Calculated properties

At the HSE (25% exact exchange, 33% in cubic BN) defect energies in mass action level, boron-doped diamond (C) with [B] = 10^19.9 cm⁻³ grown at 1700 °C (remark: an upper limit) shows a log10 of the compensating charge per cm³ of 12.
According to r²SCAN, CrB-type calcium monosilicide has a magnetic moment of 0.00 μB/atom.
According to GGA-PBE, dinickel boride (Ni<sub>2</sub>B) (I4/mcm, no. 140) has a density of 8.07 g/cm³, an energy above competing phases of -11 meV/atom, a cohesive energy of 5.55 eV/atom and a states at Fermi level of 0.63 per eV per atom. Measurements on it find a density of 7.9 g/cm³ (298 K).
According to our DFT code (PBEsol), SiC: 4H-SiC with 3 C added, in charge state +1, structure 8c1f50 has an energy from the start of -5.03 eV.
At the DFT code (PBEsol) level, the Si(001) surface with 3 added Ge (configuration 611358) shows an energy from the start of 0.09 eV.
At the RPBE level, the Cu<sub>4</sub>LaNi(10-10) surface (P-6m2, no. 187) shows an adsorption energy of C by RPBE of 2.53 eV.
According to r²SCAN, Cs<sub>2</sub>Ge<sub>2</sub>O<sub>3</sub> (I2<sub>1</sub>3, no. 199) has a volume of 22.8 Å³/atom.
According to r²SCAN, DySiTe<sub>3</sub> (P-31m, no. 162) (remark: 4f levels left out) has a computed least direct gap of 0.75 eV.
According to GGA-PBE, Ge<sub>2</sub>Pt<sub>2</sub>Sr (I4/mmm, no. 139) has a magnetic moment of 0.00 μB/atom.
At the r2SCAN+rVV10, against HSE06's band edges level, tellurium replacing iodine in cesium tetraiodozincate (Cs<sub>2</sub>ZnI<sub>4</sub>) (P2<sub>1</sub>/m, no. 11) shows a defect's donor level, below the conduction-band bottom of 3.42 eV, a dopant's acceptor level above the valence-band top of 1.64 eV and a defect's deepest level, from the nearer band edge of 1.64 eV.
At the r2SCAN+U level, NaNi<sub>3</sub>O<sub>6</sub> (Cm, no. 8) shows a volume of 11.5 Å³/atom.
According to our DFT code (PBEsol), SiO2: α-quartz with 1 B, 2 O and 1 H added, structure d06afe has an energy from the start of -12.90 eV.
According to r2SCANh, TlCuSc2Se4 (R3m) has a volume of 23.5 Å³/atom.
At the DFT code (PBEsol) level, InAs: the InAs(110) surface with 1 O and 2 S added, structure 0f9a68 shows an energy from the start of 0.91 eV.
According to r²SCAN, ZnSb2O6 (P-31m) has a computed least direct gap of 2.50 eV. When ZnSb2O6 (tri-rutile, P42/mnm) is measured, the band gap is 3.38 eV (single crystal, optical absorption).
At the r²SCAN level, O<sub>4</sub>PaTm (P4/mmm, no. 123) (remark: 4f levels left out) shows a computed band gap of 2.88 eV.
At the r2SCAN+rVV10 level, UTiO5 (P2221) shows a volume of 13.2 Å³/atom.
At the HSE (33% exact exchange) with PBEsol spin-orbit shift level, GaAs containing 10^20 Be atoms/cm³, grown at 900 °C and anion richness 0.65 (0 = anion-poor, 1 = anion-rich) shows an acceptor level of 0.0205 eV.
According to r2SCAN+rVV10, lithium hydrosulfide (LiHS) (Ama2, no. 40) has a volume of 15.4 Å³/atom. Experiment gives it a volume of 15.90 Å³/atom (diffraction).
According to r²SCAN, rubidium hexafluoroantimonate (RbSbF<sub>6</sub>) (R-3, no. 148) has a density of 4.14 g/cm³, an energy above competing phases of -272 meV/atom and a cohesive energy of 3.86 eV/atom.
At the band alignment in G0W0 (on r2SCAN's bands) level, the O<sub>6</sub>PbTiZn<sub>2</sub>(10-14) surface (R3, no. 146) shows an ionisation energy by G0W0 of 8.19 eV and an electron affinity by G0W0 at the most stable face of 5.54 eV.
According to r²SCAN, CdO<sub>4</sub>Sc<sub>2</sub> (Fd-3m, no. 227) has a static dielectric constant of 15.3.
According to r²SCAN, BrClFe (P222<sub>1</sub>, no. 17) has a magnetic moment of 0.00 μB/atom.
According to VASP (PBEsol), H in Cu (1000 ppm vacancies, 136°C, +1.5 GPa) (remark: positive pressure is hydrostatic tension) has a migration barrier of 0.399 eV, a trap's binding energy of 0.268 eV and a log10 of the apparent D in m²/s of -12.46.